DFT results

compound; space group; system; method; remark; result; observed
Cs2NaFeF6; Fm-3m; -; DFT-PBEsol; -; highest spin moment of any atom 4.136 Bohr magnetons; -
double perovskite Bi2CrFeO6; -; -; vdW-DF-cx; not the ground state; highest spin moment of any atom 3.820 Bohr magnetons; -
copper(II) fluoride (CuF2); Pbca; -; rVV10; -; highest spin moment of any atom 0.641 Bohr magnetons; CuF2 (P21/c): ordered moment = 0.75 μB (for Cu, at 1.9 K, by neutron diffraction, on a powder)
spinel GeFe2O4; -; under 12 GPa pressure; hybrid DFT (HSE06); -; highest spin moment of any atom 3.455 Bohr magnetons; GeFe2O4 (Fd-3m): ordered moment = 3 μB (for Fe, give or take 0.1, in a non-coplanar order with six propagation vectors, by neutron diffraction, on a single crystal)
Pb3VMnO8; R3m; -; PBEsol+U; -; highest spin moment of any atom 1.637 Bohr magnetons; -
Ni2Mn2O7; Fd-3m; -; DFT (r2SCAN); -; highest spin moment of any atom 3.980 Bohr magnetons; -
Ba3FeN3; P6_3/m; -4.5% (0001) biaxial strain; r2SCAN+rVV10; -; highest spin moment of any atom 1.706 Bohr magnetons; -
CoF2; P42/mnm; -; PBEsol+U; -; highest spin moment of any atom 2.745 Bohr magnetons; ordered moment = 2.57 μB (rutile, powder, for Co, neutron diffraction)
europium titanate (EuTiO3); Pm-3m; +2.4% (110) biaxial strain; PW91; -; highest spin moment of any atom 6.620 Bohr magnetons; -
sodium manganese dioxide (NaMnO2); C2/m; at the lattice parameters of NaNiO2; DFT (r2SCAN); -; highest spin moment of any atom 3.677 Bohr magnetons; unstrained NaMnO2 (C2/m): ordered moment = 2.92 μB (for Mn)
orthorhombic lanthanum chromite; -; AFM stacking of FM (001) layers; DFT-PBE; -; "highest spin moment of any atom 2.255 Bohr magnetons; energy relative to the FM-initialized state -69.33 meV per Cr atom"; LaCrO3 (Pnma): ordered moment = 2.45 μB (for Cr, 4.2 K)
rhombohedral bismuth ferrite; R3c; +3% (0001) biaxial strain; DFT-PBE; -; "highest spin moment of any atom 3.725 Bohr magnetons; strain energy 18.31 meV per atom; mean biaxial stress (tension positive) 7.497 GPa"; unstrained BiFeO3 (perovskite, R3c): ordered moment = 3.7 μB (for Fe, neutron diffraction)
Ba5Cr2BiO10; I4/mmm; -; DFT (r2SCAN); -; highest spin moment of any atom 2.460 Bohr magnetons; -
Li2AgVF6; P2_1/c; -; DFT (r2SCAN); -; highest spin moment of any atom 1.860 Bohr magnetons; -
Ca2NiWO6; Fm-3m; -; WC+U; -; highest spin moment of any atom 1.741 Bohr magnetons; Ca2NiWO6 (P21/c): ordered moment = 1.94 μB (for Ni, at 10 K, by neutron diffraction, on a powder)
RbCoTiF7; Cmcm; -; PBE+U; -; highest spin moment of any atom 2.790 Bohr magnetons; -
MnBi2Se4; C2/m; -; LDA+U; -; highest spin moment of any atom 4.435 Bohr magnetons; ordered moment = 3.45 μB (single crystal, for Mn, 4.2 K, single-crystal neutron diffraction)
LiNi6Al6; P6/mmm; -; DFT-PBE; -; highest spin moment of any atom 0.000 Bohr magnetons; -
MnFeV2O6; R3; -; DFT (r2SCAN); -; highest spin moment of any atom 4.300 Bohr magnetons; -
NaLiCrF5; P-1; -; PBE+U; -; highest spin moment of any atom 2.920 Bohr magnetons; -
VCrCl6; -; sheet, uniaxial strain of -1% in the sheet plane, transverse to the shortest primitive vector; DFT (r2SCAN); -; highest spin moment of any atom 2.948 Bohr magnetons; -
MnBiTe3; C2/m; -; DFT (LDA); -; highest spin moment of any atom 3.316 Bohr magnetons; -
manganese(II,III) oxide (Mn3O4); Fdd2; -; LAK; -; highest spin moment of any atom 4.346 Bohr magnetons; Mn3O4 (I41/amd): ordered moment = 4.65 μB (for Mn, the largest, on the Mn²⁺ site, at 4.2 K, by neutron diffraction)
Ca6ZnCoTi2O12; R32; -; DFT (LDA); -; highest spin moment of any atom 2.419 Bohr magnetons; -